DFT results

MACE-MPA-0 (machine-learned potential) run on Ca2SnO4 [Cmce] finished: mean atomic volume = 14.0 Å³ per atom; vs expt.: Ca2SnO4 (Pbam): volume = 13.02 Å³/atom (diffraction)
DFT-r2SCAN run on Fe4 Pd1 Pt3 [C222] finished: magnetic moment per atom = 1.78 μB/atom
SCAN run on Si2 Sn3 [Imm2] finished: mean atomic volume = 28.5 Å³ per atom
vdW-DF-cx run on LiSi [P3m1] finished: mean atomic volume = 17.6 Å³ per atom; vs expt.: LiSi (I41/a): volume = 15.70 Å³/atom (293 K, diffraction)
r²SCAN+D3(BJ) run on Pt2 S2 Se4 Ti1 [P3m1] finished: lowest optical-branch frequency at the BZ center (negative for an imaginary mode) = 21.63 cm^-1
HISS run on Ge4 Mg2 S3 Se3 [Cm] finished: conduction-band effective mass = 0.25 mₑ
HSE06+D3(BJ) run on I8BrCl3 [P1], -1.5% biaxial strain in the (100) plane (remark: without LO-TO splitting) finished: highest-frequency Γ mode without LO–TO splitting = 341 cm^-1
DFT (LDA) run on Mg1 Pt6 Si1 [P4/mmm] finished: DOS near EF (about ±0.2 eV) = 0.599 states/eV per atom
SCAN+rVV10 run on Ca1 S2 Sr1 [R-3m] finished: conduction-band effective mass = 0.41 mₑ
rVV10 run on Hf5InN4 [Pm] finished: mean separation ⟨d⟩ between indium and its 3 closest neighbors = 2.749 Å, mean separation ⟨d⟩ between hafnium and its 3 closest neighbors = 2.274 Å
HSE06+D3(BJ) run on Pt3 S1 Se3 Te2 [P3m1] (remark: doubtful: it relaxed to a cell whose proportions differ from the given one's by over 8%) finished: formation energy from the elements = -0.44 eV atom⁻¹
DFT (LDA) run on C1 O2 [C2/c] (remark: without LO-TO splitting) finished: highest-frequency Γ mode without LO–TO splitting = 2384 cm^-1; vs expt.: C1 O2 (alpha-C1 O2 (cubic), Pa-3): highest zone-centre phonon = 2344 cm⁻¹ (film, 65 K, infrared transmission spectroscopy)
DFT-r2SCAN run on NbCoMo4 [Cmm2], on the lattice of NbWMo4 (remark: without LO-TO splitting) finished: highest-frequency Γ mode without LO–TO splitting = 237 cm^-1
r²SCAN+D3(BJ) run on SiF4 [I-43m] (remark: doubtful) finished: mean atomic volume = 14.8 Å³ per atom; vs expt.: volume = 15.83 Å³/atom (diffraction)
GFN1-xTB (tight binding) run on WHfMo2S8 [P-6m2] (remark: doubtful: it relaxed to a cell whose proportions differ from the given one's by over 8%) finished: calculated band-gap energy = 0.34 eV
DFT-HSE06 run on Ag1 Cs1 F6 Hf1 [P312] (remark: without LO-TO splitting) finished: highest-frequency Γ mode without LO–TO splitting = 576 cm^-1